First-principles data

1. lead zirconate titanate 50/50 (space group P4mm): r2SCAN calculated bandgap energy 2.80 eV
2. AsBGaSb (space group P3m1): PBEsol V/N 19.5 Å3/atom
3. BrKO$_3$ (space group R3m): PBEsol m$_e$* 0.85 m₀
4. Br$_2$PPb$_2$Rb (space group P-6m2), +1% equibiaxial strain in (0001): PBE V/N 34.0 Å3/atom
5. wurtzite carborundum: PW91 V/N 10.5 Å3/atom; vs experiment: volume 10.34 Å³/atom (diffraction)
6. bcc indium metal: PBEsol D(E) averaged from about 0.2 eV below to about 0.2 eV above E$_F$ 0.463 states/eV per atom, mean carrier speed at the Fermi energy 15.01 10⁵ m/s, C11 41.00 GPa, C12 43.46 GPa, C44 10.57 GPa
7. Cs$_5$I$_6$Rb (space group P-3m1): LDA (remark: doubtful: it includes the strain energy of another functional's geometry) formation energy -1.81 eV/atom
8. ZrAs (space group P63/mmc), started as wurtzite: r2SCAN D(E) averaged from about 0.2 eV below to about 0.2 eV above E$_F$ 0.678 states/eV per atom, mean carrier speed at the Fermi energy 4.538 10⁵ m/s